Simulation summary

According to r²SCAN+rVV10, B2 TlCl (remark: without LO-TO splitting) has a highest phonon wavenumber at q = 0 (without LO–TO splitting) of 61 cm⁻¹. As measured, it has a zone-centre TO phonon of 64 cm⁻¹ (far-infrared spectroscopy).

At the r2SCAN meta-GGA level, monoclinic Cs2W2O7 [C2/c] (remark: without LO-TO splitting) shows a highest phonon wavenumber at q = 0 (without LO–TO splitting) of 983 cm⁻¹.

At the r2SCAN meta-GGA level, monoclinic NbO2(OCN) [Cm] (remark: without LO-TO splitting) shows a highest phonon wavenumber at q = 0 (without LO–TO splitting) of 2279 cm⁻¹.

At the r2SCAN meta-GGA level, tetragonal Ba2LuCuO4 [P4/mmm] (remark: without LO-TO splitting) shows a highest phonon wavenumber at q = 0 (without LO–TO splitting) of 704 cm⁻¹.

At the r²SCAN+rVV10 level, trigonal CdSn4Te5 [P3m1] (remark: without LO-TO splitting) shows a highest phonon wavenumber at q = 0 (without LO–TO splitting) of 166 cm⁻¹.

At the r2SCAN meta-GGA level, alpha-Li2O (remark: without LO-TO splitting) shows a highest phonon wavenumber at q = 0 (without LO–TO splitting) of 546 cm⁻¹. Measurements on it find a highest zone-centre phonon of 520 cm⁻¹ (antifluorite, powder, Raman spectroscopy).

At the r2SCAN meta-GGA level, rhombohedral Cs2AgCl [R-3m] (remark: without LO-TO splitting) shows a highest phonon wavenumber at q = 0 (without LO–TO splitting) of 104 cm⁻¹.

At the r2SCAN meta-GGA level, monoclinic ThTiO4 [P21/c] (remark: without LO-TO splitting) shows a highest phonon wavenumber at q = 0 (without LO–TO splitting) of 785 cm⁻¹.

According to r²SCAN+rVV10, sulvanite-type Cu3TaSe4 [P-43m] (remark: without LO-TO splitting) has a highest phonon wavenumber at q = 0 (without LO–TO splitting) of 280 cm⁻¹.

At the r²SCAN+rVV10 level, MgCdSi2As4 [I-4] (remark: without LO-TO splitting) shows a highest phonon wavenumber at q = 0 (without LO–TO splitting) of 394 cm⁻¹.

According to r²SCAN+rVV10, NaPa2TaO8 [I-42m] (remark: without LO-TO splitting) has a highest phonon wavenumber at q = 0 (without LO–TO splitting) of 768 cm⁻¹.

According to r2SCAN meta-GGA, trigonal CaAlSiH [P3m1] (remark: without LO-TO splitting) has a highest phonon wavenumber at q = 0 (without LO–TO splitting) of 1312 cm⁻¹.